Formula; Symmetry; System; Method; Remark; Magnetic moment [μ_B/atom]; experimental value
Mn3Fe3GaBi; P-6m2; -1% axial strain in the [0001] direction; AM05; -; 1.50; -
W3VS7Se; P3m1; -2.4% biaxial strain in the (0001) plane; DFT-LDA; -; 0.00; -
V2SSe3; P3m1; ε_biax = +2% in the (0001) plane; hybrid DFT (HSE06); -; 0.33; -
Cs2Co3O4; C2/c; -; DFT (r2SCAN); -; 0.00; -
L12 MnNi3; Pm-3m; -; DFT (r2SCAN); -; 1.38; saturation moment per atom = 1.015 μB (ordered, annealed 3 weeks at 470 C, extrapolated to infinite field and 0 K, specific magnetization)
FeCoGeSi; P2_1; -; DFT (PBEsol); -; 0.26; -
MnVO4; Cmcm; -; BLYP; -; 0.34; -
Cu2P2O7; C2; lattice fixed to that of Cu2V2O7; DFT (PBE); -; 0.00; -
Fe4CoNi3; P4mm; ε_biax = +2.4% in the (100) plane; DFT (PBEsol); -; 1.68; -
TiV2NbO8; Cmmm; -1.5% strain along [100], no Poisson relaxation; DFT (PBE); -; 0.25; -
Rb4MnNi2O6; C2/m; -; DFT (r2SCAN); -; 0.39; -
tetragonal perovskite SrRuO3; I4/mcm; ε_biax = +1.5% in the (110) plane; SCAN; -; 0.40; SrRuO3 (Pnma): net moment = 0.324 μB/atom (roughly, extrapolated to 0 K, by SQUID magnetometry, on a single crystal)
CoPdNi; P3m1; -; DFT-LDA; -; 0.89; -
orthorhombic CrVO4; Cmcm; -; hybrid DFT (HSE06); not the ground state; 0.50; -
Zr10CrSb5; I422; -; DFT (PBE); -; 0.06; -
HfCrN2; P4/mmm; -; DFT (PBEsol); -; 0.70; -